Task: estimate the WC result for orthorhombic Zn3Ge (Pmmn) (on the lattice of Cu3Ge).
Answer: density of states within about 0.4 eV of the Fermi level 0.279 states/eV per atom

Experiment gives C16H6Cl2N4 (P21/c) at ambient pressure a volume of 11.69 Å³/atom (296 K, diffraction).
Task: estimate the rVV10 result for monoclinic C16H6Cl2N4 (P2_1/c) (at 6 GPa).
Answer: volume 9.1 Å³ per atom

Task: estimate the PBEsol result for rhombohedral Eu4MgIn3 (R-3m) (remark: without LO-TO splitting).
Answer: highest zone-center phonon frequency 175 cm⁻¹

Task: estimate the MACE-MPA-0 (machine-learned potential) result for Ni2W2Si3Ge (P4mm).
Answer: formation energy -0.06 eV per atom

Task: estimate the G0W0+BSE result for orthorhombic Li8SnGeO8 (Amm2) (+1.5% shear strain between [010] and [001]).
Answer: binding energy of the lowest direct exciton 1.052 eV, energy of the lowest bright exciton 5.043 eV, onset of strong absorption (10 per μm) 4.917 eV, reflectance at 589 nm 7.845 % and refractive index at 589 nm 1.778

Q: What does r²SCAN+D3(BJ) give for monoclinic As2Se3 (C2/m) (at 3 GPa)?
A: The hole mass (harmonic mean over directions) is 0.251 m_e.

Task: estimate the GW (G₀W₀@HSE06) result for orthorhombic Mg2SnSe4 (Cmc2_1).
Answer: calculated smallest direct gap 1.580 eV

Task: estimate the r2SCAN result for trigonal Ga5AlN3As3 (P3m1).
Answer: density 5.378 g/cm³, mean distance to the nearest neighbour 2.093 Å, lattice constant a 3.569 Å, lattice constant c 17.98 Å and mean distance from the Ga site to its first shell of neighbours 2.070 Å

Q: What does PBEsol give for Y2ScInN4 (I-4m2)?
A: The volume is 13.2 Å³ per atom.

Task: estimate the SevenNet-0 (machine-learned potential) result for rhombohedral Co3PO7 (R3m) (remark: not the ground state).
Answer: bulk modulus 66 GPa

Q: What does HSE06 give for monoclinic GeSc2S4 (C2/m)?
A: The calculated band gap is 1.20 eV.

Q: What does MACE-MPA-0 (machine-learned potential) give for orthorhombic Cd2SnGeP4 (Ama2)?
A: The lowest optical phonon at the zone centre (negative if imaginary) is 29.53 cm⁻¹.

Q: What does PBEsol+DMFT give for Fe2In3 (P-3m1) (+1% biaxial strain in the (0001) plane)?
A: The largest lasting moment of a d shell in the paramagnet is 1.810 μB, the largest instantaneous moment of a d shell is 2.296 μB and the mass enhancement of the quasiparticles is 4.780.

Measurements on Zn3Sb2 (phase not stated) find a formation enthalpy of -30.5 kJ/mol (298 K).
Q: What does PBEsol give for rhombohedral Zn3Sb2 (R-3c)?
A: The formation energy is 0.07 eV per atom.

Task: estimate the HSE06 result for Y4Ag4Se3STe4 (Pm).
Answer: calculated band gap 2.32 eV

Q: What does PBEsol+DMFT give for paramontroseite VO2 (-1% uniaxial strain along [001])?
A: The largest lasting moment of a d shell in the paramagnet is 0.705 μB, the largest instantaneous moment of a d shell is 1.585 μB and the mass enhancement of the quasiparticles is 2.115.